Q: What does PBE0 give for orthorhombic perovskite sodium magnesium trifluoride?
A: The bulk elastic modulus is 74 GPa.
In experiments on NaMgF3 (Pnma), the bulk modulus is 75.6 GPa (single crystal, Brillouin scattering).

Task: estimate the rev-vdW-DF2 result for orthorhombic cupric telluride.
Answer: formation energy from the elements -0.04 eV per atom
In experiments on it, the formation enthalpy is -23.6 kJ/mol (powder, 298 K, emf).

Task: estimate the PBE0 result for CsGdCdSe3 [Cmcm, no. 63] (r2SCAN+rVV10 optimized structure).
Answer: calculated band gap 3.76 eV
In experiments on CsGdCdSe3 (Cmcm), the band gap is 2.6 eV (single crystal, (010) face).

Q: What does HSE06+D3 give for Nb3Se5Cl7 [P21/m, no. 11]?
A: The average volume per atom is 23.6 A^3/atom.
When Nb3Se5Cl7 (P21/m) is measured, the volume is 24.81 Å³/atom (diffraction).

Task: estimate the r²SCAN0 result for Ga2SnGeS6 [Fdd2, no. 43].
Answer: formation energy from the elements -0.62 eV per atom

Task: estimate the r²SCAN+rVV10 result for naquite (iron monosilicide).
Answer: longitudinal elastic wave velocity 7.76 km s⁻¹, v_T 4.64 km s⁻¹ and Debye characteristic temperature 689 K
Experimentally, it has a Debye temperature of 690 K (from elastic constants, ultrasonic elastic constants).

Task: estimate the r²SCAN+D4 result for beta-dipotassium chromate.
Answer: formation energy from the elements -2.17 eV per atom
Experiment gives it a formation enthalpy of -1414 kJ/mol.

Task: estimate the GGA-PBEsol result for Zn2GeO4 [R-3].
Answer: average volume per atom 13.3 A^3/atom
As measured, it has a volume of 13.41 Å³/atom (diffraction).

Q: What does r²SCAN give for Ni2SiO4 [Fd-3m]?
A: The second-order elastic constant C33 is 375 GPa, the second-order elastic constant C44 is 104 GPa and the second-order elastic constant C66 is 104 GPa.
When Ni2SiO4 (Fd-3m) is measured, the C44 is 106 GPa (single crystal, 293 K, Brillouin spectroscopy).

Q: What does rVV10 give for NdPt2 [Fd-3m, no. 227]?
A: The a is 7.887 Å.
Experiment gives it a = 7.694 Å (C15 Cu2Mg type).

Task: estimate the BLYP result for ScAg2 [I4/mmm, no. 139].
Answer: a 3.647 Å and c-axis length 9.044 Å
When it is measured, a = 3.519, c = 8.992 Å (MoSi2 type).

Task: estimate the HSEsol result for NaCl-type yttrium monoantimonide.
Answer: G (polycrystalline average) 41.9 GPa, isotropic modulus of elasticity E 104 GPa, polycrystalline Poisson's ratio ν 0.243, second-order elastic constant C11 166 GPa, second-order elastic constant C12 18.5 GPa and second-order elastic constant C13 18.5 GPa

Task: estimate the BLYP result for T1-pentamolybdenum trisilicide.
Answer: formation energy from the elements -0.18 eV per atom
When it is measured, the formation enthalpy is -314.4 kJ/mol (298 K, combustion calorimetry).

Q: What does optB88-vdW give for PrNi5 [P6/mmm]?
A: The average volume per atom is 14.2 A^3/atom.
Experiment gives it a volume of 14.17 Å³/atom (diffraction).

Task: estimate the r²SCAN+rVV10 result for iron monoxide (FeO) [Fm-3m, no. 225].
Answer: spin moment per Fe atom 3.46 μB
In the lab, FeO (Fm-3m) shows an ordered moment of 4.03 μB (for Fe, for the composition Fe₀.₉₉O, at 8 K, by neutron diffraction, on a powder).

Q: What does rVV10 give for K4Nb2S11 [Pca21]?
A: The calculated band gap is 1.35 eV.